DFT results

With r2SCAN meta-GGA, we obtain for the (110) surface of Ra2PdAu [Fm-3m] a surface energy per unit area of 0.45 J/m^2.
Calculations on ScGaTe₃ [P6₃/mcm, No. 193] with r2SCAN meta-GGA yield a crystallographic density Dx of 4.45 g/cm^3, an E_compound − E_competing phases of 134 meV/atom and an E_coh per atom of 3.54 eV per atom.
Calculations on Na3FeO4 [C2/m] with r²SCAN+U yield a volume of 10.8 Å³/atom.
With r2SCAN meta-GGA, we obtain for ScIrB₄ [Immm, No. 71] a net magnetic moment μ of 0.00 μ_B/atom.
With HSE06 hybrid DFT, we obtain for Ba2YNbO6 [Fm-3m] a computed band-gap energy of 4.50 eV. In the lab, Ba2YNbO6 (Fm-3m) shows a band gap of 3.8 eV (powder, diffuse reflectance).
Calculations on La₂Os₂I [P6̄m2, No. 187] (face: (0 0 1)) with r²SCAN, with faces that PET-OMat relaxed and DFT didn't yield a nanoparticle formation energy at a size of 5 nm, from slabs relaxed only with a machine-learned interatomic potential of -0.565 eV per atom.
Calculations on the (001) surface of TlBi(PO₄)₂ [I4̄, No. 82] with HSE06, with the vacuum from r²SCAN+rVV10 yield an ionization energy (HSE06) of 8.31 eV and an EA (HSE06) of 5.80 eV.
Calculations on CsLaBe₄N₄ [P4/mbm, No. 127] with r²SCAN+rVV10 yield a ΔEf of -1.17 eV per atom.
With r2SCAN meta-GGA, we obtain for the (001) surface of HoRh2Ge2 [I4/mmm] a surface energy per unit area of 1.27 J/m^2.
With DFT-LDA, we obtain for the H interstitial (Hᵢ) in LaCuGaGe₂ [I4mm, No. 107] a single-atom hydrogen binding energy in the host of -0.54 eV, a volume change on inserting one H atom of 4.4 Å³ and a change in total magnetic moment of the cell on adding one H atom of 0.00 μ_B.
With HSE06 defect energies in mass action, we obtain for GaSe, doped with 10^17.7 cm⁻³ Zn, grown at 900 °C with anion share 1 a log₁₀ of the free-hole density nh in cm⁻³ of 16.09, a base-10 logarithm of the compensating charge per cubic centimeter of 15.2, a log10 of the solid solubility limit in atoms/cm³ of 17.78 and a thermodynamic supersaturation of -0.0338 eV.
Calculations on the Al recoil in GaAs under +2.5% strain with GGA-PBEsol yield a relaxation volume per defect pair of 0.834 Å³.
Calculations on the (201̄) surface of TiP₂ [C2/m, No. 12] with r2SCAN meta-GGA yield a work function of 4.60 eV.
With r2SCAN meta-GGA, we obtain for YF₃ [P6₃/m, No. 176] a net magnetic moment μ of 0.00 μ_B/atom.
Calculations on the (01-12) surface of Ce2PON [P3m1] with r2SCAN meta-GGA yield a surface energy per unit area of 1.05 J/m^2.
Calculations on LaThGeAs [P4/mmm] with r2SCAN meta-GGA yield a ΔEf of -1.35 eV per atom.
With r2SCAN meta-GGA, we obtain for Y₂Zr₃Pt₃ [Cmcm, No. 63] a volume of 21.3 Å³/atom.
With our DFT code (rVV10), we obtain for MOF-74(Cd) with 3 out of 6 Cd atoms replaced by Mg and H on the aromatic rings a magnitude of the PH₃ adsorption energy of 72.2 kJ mol⁻¹, a magnitude of the CO₂ adsorption energy of 51.0 kJ mol⁻¹ and a PLD of 11 angstrom.
With r2SCAN meta-GGA, we obtain for trirutile MgSb₂O₆ a volume of 11.2 Å³/atom. In experiments on it, the volume is 10.97 Å³/atom (diffraction).
With r²SCAN+rVV10, we obtain for CsAsO₂ [Pbcm, No. 57] a volume of 21.4 Å³/atom.
Calculations on SiC: 4H-SiC with 2 Al and 1 C added, and 3 Si removed, in charge state −2, structure 86b194 with r2SCAN meta-GGA yield an energy relative to the starting structure of -0.38 eV.
With r2SCAN meta-GGA, we obtain for Y₂Si₄CN₆ [P6₃, No. 173] a net magnetic moment μ of 0.00 μ_B/atom.
With VASP (PBEsol), we obtain for CuScO₂:Mg ([Mg] = 10^20.2 cm⁻³, growth temperature 1100 °C, anion share 1, Cu share 0.5) a thermal ionisation energy of the acceptor of 0.256 eV.
With r²SCAN+rVV10, we obtain for ThTeS [P213] a computed band-gap energy of 2.22 eV.
Calculations on IrB₃S₃ [Cm, No. 8] with HSE06 hybrid DFT yield a computed band-gap energy of 3.34 eV.
Calculations on the He interstitial (Heᵢ) in YZrNi₂ [P2₁/m, No. 11] with r2SCAN meta-GGA yield a single-atom helium binding energy in the host of -1.72 eV, a volume change on inserting one He atom of 4.9 Å³ and a change in total magnetic moment of the cell on adding one He atom of 0.00 μ_B.
With r²SCAN+D4, we obtain for AlSb [F4̄3m, No. 216] a net magnetic moment μ of 0.00 μ_B/atom.
With r2SCAN meta-GGA, we obtain for LuPd [Pnma, No. 62] a ΔEf of -0.95 eV per atom.
Calculations on the (010) surface of YMgNi [Cmcm, No. 63] (spin polarization neglected) with GGA-PBE yield a surface energy per unit area of 0.73 J/m^2.
Calculations on BaIr₂Si₂ [I4/mmm, No. 139] with r2SCAN meta-GGA yield a surface energy γ of the lowest-energy face in its most stable termination of 0.48 J/m^2 and a work function of the most stable termination of the lowest-energy surface of 2.34 eV.
Calculations on Zr₂ReTc [Fm3̄m, No. 225] with r²SCAN+rVV10 yield a volume of 17.6 Å³/atom.
Calculations on ReSiB2P3 [P63mc] with r2SCAN meta-GGA yield a ΔEf of -0.37 eV per atom.